Gd3Ag2Al7 (R-3m): theory against experiment

Lattice constant a: calculated: PBE+U 5.593 Å | measured: 5.567 Å (diffraction)
Lattice constant c: calculated: PBE+U 26.5 Å | measured: 26.382 Å (diffraction)
Volume: calculated: PBE+U 19.94 Å³/atom; DFT-r2SCAN 19.59 Å³/atom | measured: 19.67 Å³/atom (diffraction)